Calculated properties

RuBi2O6 [P-1, #2]
functional: HSE06
computed band gap: 1.45 eV

Sn2ZnCa [Cmc21, #36]
functional: r²SCAN
energy of formation: -0.35 eV/atom

MoScO2 [C2/c, #15]
functional: r2SCAN+U
energy of formation: -2.59 eV/atom

WBi3 [Cmce]
functional: r2SCAN+rVV10
net moment: 0.00 μB/atom

AlFe2B2 MAB phase
functional: PBEsol
bulk modulus: 216 GPa
experimental value: bulk modulus = 162.4 GPa (298 K, mechanical resonance)

Bi5TiLa3 [P63/mcm, #193]
functional: r²SCAN
shear modulus: 29 GPa
Young's modulus: 74 GPa

MnTh2N4 [I4/mmm]
functional: PBEsol
net moment: 0.00 μB/atom

simple cubic tin
functional: r²SCAN
density: 6.91 g/cm³
cohesive energy: 3.12 eV/atom
states at Fermi level: 0.545 per eV per atom
experimental value: Sn (I41/amd): cohesive energy = 3.13 eV per atom (0 K); Sn (white tin (tetragonal), I41/amd): density = 7.31 g/cm³

MnVLu2C3 [Cm, #8]
functional: r²SCAN
energy of formation: -0.50 eV/atom

Cu2Rb3O5 [Cmcm, #63]
functional: r2SCANh
volume: 21.5 Å³/atom

CdFe2Te4 [I-4]
functional: HSE06
energy of formation: -0.23 eV/atom

In2WO7 [Pna21, #33]
functional: r2SCAN+rVV10
density: 7.80 g/cm³
energy above competing phases: 155 meV/atom
cohesive energy: 5.11 eV/atom

VTe2 (vanadium ditelluride) [P-1, #2]
functional: r2SCAN+rVV10
largest atomic moment: 2.29 μB
magnetisation: 0.29 T
size of the spin polarisation at Fermi level: 15 %
lead of parallel spins over the best other order: 41.7 meV per magnetic atom

Ca2GaC2N5 [Pmn21, #31]
functional: r²SCAN
volume: 13.2 Å³/atom

NbMoSn2 [P2/c]
functional: r²SCAN
density: 6.93 g/cm³
energy above competing phases: 70 meV/atom
cohesive energy: 4.67 eV/atom
states at Fermi level: 0.34 per eV per atom

BaCr2S5 [Fd-3m]
functional: r²SCAN
largest atomic moment: 1.93 μB
magnetisation: 0.23 T
size of the spin polarisation at Fermi level: 100 %
lead of parallel spins over the best other order: 9 meV per magnetic atom